Simulation summary

r2SCAN meta-GGA predicts that ordered Mg$_{0.5}$Hg$_{0.5}$Te (space group I$\bar{4}$2d) has a volume of 35 Å³ per atom.
r2SCAN meta-GGA predicts that Hf$_{7}$N$_{8}$ (space group P$\bar{1}$) has a volume of 12 Å³ per atom.
r2SCAN meta-GGA predicts that Fe11Ru5 (space group P4/mmm) has a volume of 13 Å³ per atom.
r2SCAN meta-GGA predicts that Mn$_{2}$Ir (space group Cmcm) has a volume of 14 Å³ per atom.
r2SCAN meta-GGA predicts that Mg$_{2}$HfO$_{4}$ (space group P4$_{1}$22) has a volume of 12 Å³ per atom.
r2SCAN meta-GGA predicts that Ba$_{3}$Au$_{3}$Zn$_{2}$ (space group Cmcm) has a volume of 30 Å³ per atom.
r2SCAN meta-GGA gives intermetallic TmFe₂Al (space group P6₃/mmc, #194) a volume of 16 Å³ per atom.
r2SCAN meta-GGA gives 10H-zinc monosulfide a volume of 20 Å³ per atom. When ZnS (P63mc) is measured, the volume is 19.76 Å³/atom (10-layer polytype, diffraction).
r2SCAN meta-GGA gives Zr$_{3}$C$_{2}$N (space group Immm) a volume of 13 Å³ per atom.
r2SCAN+rVV10 gives Sc5Si2Sb2 (space group Cmce) a volume of 21 Å³ per atom.
r2SCAN+rVV10 gives ZnGaSbTe (space group R3m) a volume of 28 Å³ per atom.
r2SCAN meta-GGA gives thorium digermanide (space group Cmmm) a volume of 24 Å³ per atom.
r2SCAN0 gives Sr8Zr7WO24 (space group P-1) a volume of 14 Å³ per atom.
r2SCAN meta-GGA gives HfNb$_{2}$Mo (space group Fm$\bar{3}$m) a volume of 18 Å³ per atom.
r2SCAN meta-GGA gives CoGe$_{15}$Te$_{8}$Se$_{8}$ (space group P1) a volume of 26 Å³ per atom.
HSE06 hybrid DFT gives ordered CuGa$_{0.5}$Al$_{0.5}$S$_{2}$ (space group I$\bar{4}$) a volume of 19 Å³ per atom.